{"formula": "SnS", "sg": "No. 11", "case": "(010) biaxial strain, ε = -1.5%", "expt.": "unstrained SnS (Pnma): volume = 24.31 Å³/atom (diffraction)", "xc": "PBEsol", "average volume per atom [Å3/atom]": 23}
{"formula": "Cd5OSe4", "sg": "No. 119", "xc": "MACE-MPA-0 (machine-learned potential)", "average volume per atom [Å3/atom]": 27}
{"formula": "HgCl2", "sg": "Pnma", "expt.": "volume = 27.37 Å³/atom (diffraction)", "xc": "PET-OMat-S+D3(BJ) (machine-learned potential)", "average volume per atom [Å3/atom]": 28}
{"formula": "C3BrN", "sg": "No. 11", "case": "under 8 GPa", "xc": "PBEsol+D3", "average volume per atom [Å3/atom]": 13}
{"formula": "Mn2Pt", "sg": "No. 164", "case": "under 20 GPa", "xc": "BEEF-vdW", "average volume per atom [Å3/atom]": 13}
{"formula": "Ti2Nb2AgCu5", "sg": "No. 99", "xc": "PET-OMat-S (machine-learned potential)", "average volume per atom [Å3/atom]": 15}
{"formula": "TiSe3", "sg": "No. 63", "xc": "r2SCAN+D3(BJ)", "average volume per atom [Å3/atom]": 22}
{"formula": "HfNb3Mo3Al", "sg": "No. 146", "xc": "PBEsol", "average volume per atom [Å3/atom]": 17}
{"formula": "MnNi5Al4", "sg": "P4/mmm", "xc": "PET-OMat-S (machine-learned potential)", "average volume per atom [Å3/atom]": 12}
{"formula": "SrTa4O11", "sg": "P6322", "case": "+1% uniaxial strain along [1-100]", "expt.": "unstrained SrTa4O11 (P6322): volume = 13.05 Å³/atom (295 K, diffraction)", "xc": "MACE-MPA-0 (machine-learned potential)", "average volume per atom [Å3/atom]": 13}
{"formula": "BaPt3Cu2", "sg": "No. 191", "xc": "HSE06", "average volume per atom [Å3/atom]": 18}
{"formula": "ordered CdSe0.6Te0.4", "sg": "No. 12", "case": "under 1.5 GPa", "xc": "MACE-MPA-0 (machine-learned potential)", "average volume per atom [Å3/atom]": 25}
{"formula": "A15 Ta", "expt.": "Ta (P-421m): volume = 18.44 Å³/atom (295 K, diffraction)", "xc": "PBEsol", "average volume per atom [Å3/atom]": 18}
{"formula": "Zr6CAs", "sg": "No. 148", "xc": "HSE06", "average volume per atom [Å3/atom]": 20}
{"formula": "Ti2Ni2Au", "sg": "P4/mbm", "xc": "EAM (force field)", "average volume per atom [Å3/atom]": 15}
{"formula": "Rb3NaAu2P2", "sg": "Pm", "xc": "PET-MAD-S 1.6 (machine-learned potential)", "average volume per atom [Å3/atom]": 29}